First-principles data

Q: What does DFT (r2SCAN) give for Ti$_2$NiZn (space group P4mm, No. 99)?
A: The plasma frequency is 4.06 eV, the root-mean-square Fermi velocity is 3.69 ×10⁵ m/s, the bulk resistivity × electron mean free path is 11.7 ×10⁻¹⁶ Ω m², the ħω_p,min is 3.10 eV, the highest plasma frequency ω$_p$ in any direction is 4.47 eV and the electrical resistivity times electron mean free path (ρ·λ) for transport along the best axis is 9.70 ×10⁻¹⁶ Ω m².

Task: estimate the r2SCAN+rVV10 result for Y$_6$CuTe$_5$ (space group C2/m, No. 12).
Answer: mean Bader basin volume V$_{Bader}$ of Y 17.2 Å3, mean Bader basin volume V$_{Bader}$ of Cu 33.9 Å3 and mean Bader basin volume V$_{Bader}$ of Te 40.8 Å3

Q: What does DFT (r2SCAN) give for cubic Ti$_3$Sb?
A: The atomic volume is 18 Å³ per atom.
Experiment gives Ti3Sb (Pm-3n) a volume of 17.76 Å³/atom (diffraction).

Q: What does DFT (r2SCAN) give for Sr$_4$Mg$_3$Zn$_2$ (space group C2/m, No. 12)?
A: The plasma frequency is 3.24 eV, the root-mean-square Fermi velocity is 4.40 ×10⁵ m/s, the bulk resistivity × electron mean free path is 22.8 ×10⁻¹⁶ Ω m², the ħω_p,min is 2.43 eV, the highest plasma frequency ω$_p$ in any direction is 4.26 eV and the electrical resistivity times electron mean free path (ρ·λ) for transport along the best axis is 14.8 ×10⁻¹⁶ Ω m².

Task: estimate the hybrid DFT (HSE06) result for dehydrated K-natrolite (K$_2$Al$_2$Si$_3$O$_{10}$).
Answer: calculated band-gap energy 6.5 eV

Q: What does DFT (r2SCAN) give for LaYCo (space group P2$_1$/m, No. 11)?
A: The imaginary dielectric function ε$_2$ (interband only) at 3 eV is 15 and the imaginary dielectric function ε$_2$ (interband only) at 5 eV is 5.2.

Q: What does DFT (r2SCAN) give for Ca$_2$SiS$_4$ (space group P2$_1$/m, No. 11)?
A: The principal component of the electric field gradient at the silicon site is -0.40 ×10²¹ V/m² and the asymmetry parameter η of the Si EFG tensor is 0.73.

Q: What does DFT (r2SCAN) give for Y$_2$Ag$_2$Au (space group I4/mmm, No. 139)?
A: The shear elastic modulus is 30.9 GPa, the Young modulus is 83.0 GPa, the Poisson's ratio ν is 0.34, the density ρ is 8.93 g/cm3, the bulk modulus −V(∂P/∂V) is 87.7 GPa and the elastic anisotropy index Aᵁ is 0.70.

Task: estimate the DFT (r2SCAN) result for Pt$_8$Al$_{21}$ (space group I4$_1$/a, No. 88).
Answer: bulk modulus K 146 GPa

Task: estimate the DFT (r2SCAN) result for LiOsO$_2$F$_2$ (space group P2$_1$/c, No. 14).
Answer: calculated direct gap E$_g$^dir 0.92 eV and calculated electronic band gap E$_g$ with SOC included 0.58 eV

Task: estimate the r2SCAN+U result for Fe9Al15O32 (space group C2).
Answer: atomic volume 10 Å³ per atom

Task: estimate the DFT (r2SCAN) result for Ir3InB (space group Pm-3m).
Answer: Ir 5d projected DOS at the Fermi level (states/eV per Ir atom) 0.71, In 5s projected DOS at the Fermi level (states/eV per In atom) 0.00, In 5p projected DOS at the Fermi level (states/eV per In atom) 0.014 and B 2p projected DOS at the Fermi level (states/eV per B atom) 0.016

Task: estimate the DFT (r2SCAN) result for La$_3$Mg$_4$Al$_2$ (space group C2/m, No. 12).
Answer: colour parameter L* 83, CIE 1976 a* coordinate -2, CIE b* 3 and CIELAB chroma C* 4

Q: What does r2SCAN+rVV10 give for TlYCl4 (space group C2/c)?
A: The effective hole mass along a direction 3° from the a axis is 0.66 mₑ, the hole effective mass at 3° from the normal to the ab plane is 3.0 mₑ and the m$_h$* along b is 44 mₑ.

Task: estimate the DFT (r2SCAN) result for Ca2NiZn2 (space group C2/m).
Answer: formation energy -0.2 eV atom⁻¹

Q: What does hybrid DFT (HSE06) give for Ba$_4$Bi$_3$FeO$_{12}$ (space group Im$\bar{3}$m, No. 229)?
A: The maximum absolute site-projected moment within Fe spheres is 3.99 μ_B.